Computed values

CrB-type YGe in Cmcm (-2.4% uniaxial strain along [100]) was studied in r²SCAN+SOC, where its mean atomic volume equals 23 A^3/atom.
Ru2NiAl3 in P4/mmm was studied in DFT-LDA, where its near-Fermi-level density of states (DOS, window half-width ≈ 0.2 eV) equals 0.585 states/eV per atom.
NaTl2AlF6 in No. 225 was studied in DFT (PBEsol), where its calculated energy gap equals 4.3 eV.
Within vdW-DF-cx, BaSiF6 in Fm-3m is found to have an enthalpy of formation of -3.5 eV/atom. In the lab, BaSiF6 (R-3m) shows a formation enthalpy of -677.42 kcal/mol, or -3.672 eV/atom.
PbSi8C in No. 160 was studied in DFT (r2SCAN), where its mean atomic volume equals 20 A^3/atom.
Within DFT-LDA, stannic selenide (SnSe2) in No. 60 is found to have a lowest zone-centre optic mode frequency (negative when imaginary) of -34.80 cm⁻¹.
Within AFQMC, silver monoiodide (AgI) in No. 225 is found to have a mean atomic volume of 28 A^3/atom. In experiments on AgI (P6mm), the volume is 34.45 Å³/atom (diffraction).
Sc2Te2Se in Cc (+1.5% shear strain between [010] and [001]) was studied in DFT (PBEsol) (remark: without LO-TO splitting), where its maximum zone-center phonon frequency (no LO-TO splitting) equals 277 cm⁻¹.
Sr2TiPbO6 in C2/m was studied in hybrid DFT (HSE06), where its density equals 6.657 g/cm3, its mean nearest-neighbor separation equals 2.083 Å, its a-axis lattice constant equals 9.834 Å, its unit-cell edge length b equals 5.698 Å, its lattice parameter c equals 5.741 Å and its lattice angle β of the conventional cell equals 125.3 deg.
SrLaAgIn in F-43m was studied in hybrid DFT (HSE06), where its enthalpy of formation equals -0.4 eV/atom.
Within DFT (PBEsol), LiZrBi in No. 129 is found to have a lowest zone-centre optic mode frequency (negative when imaginary) of 42.61 cm⁻¹.
Within hybrid DFT (HSE06), TaW4Ru in No. 164 (remark: without LO-TO splitting) is found to have a maximum zone-center phonon frequency (no LO-TO splitting) of 211 cm⁻¹.
MgTi2O4 in No. 63 was studied in PBEsol+DMFT, where its largest long-lived d-shell local moment in the paramagnetic state equals 0.213 Bohr magnetons, its largest instantaneous d-shell magnetic moment equals 1.341 Bohr magnetons and its quasiparticle mass renormalization equals 1.435.
Within mBEEF, Ti3MoAl2 in No. 123 is found to have an enthalpy of formation of -0.4 eV/atom.
Within HSE12, Cs3BrI2 in No. 164 is found to have a mean atomic volume of 56 A^3/atom.
Within HISS, MgSc2ZrO in P4/mmm is found to have a lowest zone-centre optic mode frequency (negative when imaginary) of 198.5 cm⁻¹.
Within DFT (PBEsol), ZrTa2Ru in No. 99 is found to have an electron-phonon resistivity at 300 K of 14 μΩ-cm.
Within DFT (r2SCAN), Mg3Co2Ga in No. 123 (remark: doubtful: it relaxed to a cell whose proportions differ from the given one's by over 8%) is found to have an elastic stiffness coefficient c44 of 62.72 GPa and a maximum site-projected spin moment of 1.650 Bohr magnetons.
Mg4GeSn in No. 166 was studied in DFT-LDA (remark: without LO-TO splitting), where its maximum zone-center phonon frequency (no LO-TO splitting) equals 259 cm⁻¹.
MgSnTe2 in R-3m (at 2 GPa) was studied in DFT (r2SCAN), where its a-axis lattice constant equals 4.305 Å, its lattice parameter c equals 42.39 Å, its density equals 5.833 g/cm3 and its mean nearest-neighbor separation equals 3.022 Å.
Within DFT (r2SCAN), HgCdSn2Se4 in C2/m (remark: without LO-TO splitting) is found to have a maximum zone-center phonon frequency (no LO-TO splitting) of 173 cm⁻¹.
TiVCr4 in F-43m was studied in revTPSS, where its enthalpy of formation equals 0.0 eV/atom.
β-tellurium(VI) oxide (ε_biax = -4.5% in the (11-20) plane) was studied in GW (G0W0 from HSE06), where its calculated energy gap equals 4.4 eV. When unstrained TeO3 (VF3-type rhombohedral (phase I, beta-TeO3), R-3c) is measured, the band gap is 3.25 eV (powder).
AuCu5Ga2 in No. 139 was studied in MACE-MPA-0 (machine-learned potential), where its lowest zone-centre optic mode frequency (negative when imaginary) equals 62.34 cm⁻¹.
CoFeSb in No. 129 was studied in HISS, where its calculated energy gap equals 0.0 eV.
In3Al2P4Sb in No. 160 was studied in DFT (PBEsol), where its mean atomic volume equals 25 A^3/atom.
Within vdW-DF3-opt2, In4PAs2Sb in No. 111 is found to have an enthalpy of formation of -0.1 eV/atom.
Within TM, ZrRhAuZn in I-4m2 is found to have a calculated energy gap of 0.0 eV.
Within DFT (r2SCAN), VZrTaO6 in No. 102 is found to have a mean atomic volume of 12 A^3/atom.
Within ωB97X, Zn2CdHgS3Se in No. 38 (ε_biax = +0.75% in the (100) plane) is found to have a calculated minimum direct band gap of 5.960 eV, a strain energy Es of 0.549 meV/atom and an average in-plane stress (tensile positive) of 0.891 GPa.
Within MACE-MPA-0+D3(BJ) (machine-learned potential), BiSb3STe5 in No. 6 is found to have a lowest zone-centre optic mode frequency (negative when imaginary) of 40.79 cm⁻¹.
Within BLYP, CoCu2In2 in P3m1 (at 8 GPa) (remark: doubtful) is found to have a maximum site-projected spin moment of 0.260 Bohr magnetons.